Crystal & Symmetry & System & Functional & Result & measured \\
\hline
Y2ClF & - & 2D form & HSE06 hybrid DFT & computed energy band gap 0.00 eV & - \\
titanium & P6/mmm & (10-10) surface plane, 5.1-Å-thick slab & RPBE & γ_surf 1.98 J/m^2 & Ti (phase not stated): mean surface energy 1.7 J/m² (high temperature, printed temperature unit doubtful) \\
Ag2S & Cmcm & - & HSE06@PBE & computed minimum vertical band gap 1.569 eV & Ag2S (monoclinic phase I (distorted anti-PbCl2 type), P21/c): band gap 0.9 eV (synchrotron IR transmission) \\
IrCoSi2 & P21 & (100) surface plane, 13.7-Å-thick slab & revPBE & work function φ 4.51 eV & - \\
ordered WS1.5Te0.5 & Pmn21 & - & DFT-LDA & orientationally averaged effective hole mass (harmonic average) 0.810 m_e & - \\
ordered Ga0.5Al0.5N & P3m1 & - & DFT (PBEsol) & unit cell dimension a 3.147 angstrom; unit-cell edge length c 10.18 angstrom & - \\
Cu5Al & P2/m & (001) surface plane, 12.6-Å-thick slab & EAM (force field) & γ_surf 1.30 J/m^2 & - \\
In4GaP3As2 & R3m & (11-20) surface plane, 6.2-Å-thick slab & DFT (PBEsol) & ionization energy 5.13 eV & - \\